TaAgNiCu (I-4m2), on the lattice of TaRhNiCu | r2SCAN-L | net moment 0.10 μB/atom
CsCuC2 (P42/mmc), +1.5% uniaxial strain along [110] | MS-B86bl | energy relative to the unstrained cell 0.144 meV/atom | uniaxial stress, positive in tension 0.101 GPa
MgTa2O6 (Imm2) | PBEsol | calculated smallest direct gap 3.098 eV; vs experimental value: MgTa2O6 (P42/mnm): optical gap 4.28 eV (at an unstated temperature, from the absorption edge in transmission, on a single crystal)
Zr4CO3 (Pm-3m) | HSE06 (remark: doubtful: the cell and its end members may not have kept one structure) | energy of mixing from ZrC and ZrO in the Fm-3m structure -98.58 meV/atom
HP3-SiS2 | LDA (remark: without LO-TO splitting) | top optical phonon 545 cm-1; vs experimental value: SiS2 (bulk chain structure of edge-sharing tetrahedra, Ibam): highest zone-centre phonon 630 cm⁻¹ (Raman)
RbScS2 (P63/mmc) | TM | calculated band gap 1.84 eV
TiPdNiSi (F-43m) | PBEsol | energy of formation -0.61 eV/atom
ZnHfN2 (I-42d) | MS0 (remark: doubtful) | hole mass (harmonic mean over directions) 1.044 m_e
La2Cr2O3S2 (I4/mmm) | WC (remark: not the ground state) | density of states within about 0.2 eV of the Fermi level 0.351 states/eV per atom | spin polarisation near the Fermi level 76.64 % | largest spin moment on one atom 3.612 μB
Ga4AlP2As3 (R3m), -1.5% biaxial strain in the (0001) plane | PBEsol | energy relative to the unstrained cell 5.453 meV/atom | mean in-plane stress, positive in tension -2.751 GPa
CuBiHfS4 (Imma) | PBEsol | shear modulus (Hill average) 32.18 GPa | Young's modulus (Hill average) 84.62 GPa | Poisson's ratio (Hill average) 0.315 | longitudinal speed of sound in a polycrystal 4.307 km/s | transverse speed of sound in a polycrystal 2.240 km/s
La2HfZrGe2 (Immm) | HSE06 | volume 25.5 Å³/atom
Ta3WN4 (P-6m2) | PET-MAD-S 1.6 (machine-learned potential) | volume 10.6 Å³/atom
CaSn4Se3S2 (Cm) | r2SCAN | mean distance from the Sn site to its 6 nearest neighbours 2.993 Å
Pb3Sn3S4Se2 (P3m1) | PET-OMat-S (machine-learned potential) | volume 27.0 Å³/atom
VTaGe4 (C2/m), at 10 GPa | r2SCAN | density of states within about 0.2 eV of the Fermi level 0.311 states/eV per atom
BaZrP2O8 (P-3m1) | PBEsol0 | lowest optical phonon at the zone centre (negative if imaginary) -43.02 cm⁻¹
In3Al2P5 (I-4m2), -2% biaxial strain in the (001) plane | rev-vdW-DF2 | calculated band gap 1.22 eV; vs experimental value: In3Al2P5 (alloy, P63mc): band gap 2.23 eV (nanostructure, 300 K, photoluminescence)
Zr2TaC3 (Immm) | r2SCAN | energy of formation -0.99 eV/atom
AgZnVSO3 (P1) | MACE-MPA-0 (machine-learned potential) | volume 18.2 Å³/atom
LiBeAs (P63mc) | BEEF-vdW (remark: without LO-TO splitting) | top optical phonon 481 cm-1
TaW3 (Immm), -2% biaxial strain in the (001) plane | HSE06 | lowest optical phonon at the zone centre (negative if imaginary) 144.2 cm⁻¹
GaAl3N4 (P3m1) | PBEsol | lowest optical phonon at the zone centre (negative if imaginary) 129.7 cm⁻¹ | mean lattice thermal conductivity at 300 K 147.6 W/(m K) | lattice thermal conductivity across the c axis at 300 K 182.0 W/(m K) | lattice thermal conductivity along the c axis at 300 K 78.72 W/(m K) | mean lattice thermal conductivity at 300 K with a single isotope of each element 153.2 W/(m K)
Sr2AgMg (Amm2), on the lattice of Sr2AgZn | r2SCAN+D3(BJ) | density of states within about 0.2 eV of the Fermi level 0.711 states/eV per atom | mean Fermi velocity 4.195 10⁵ m/s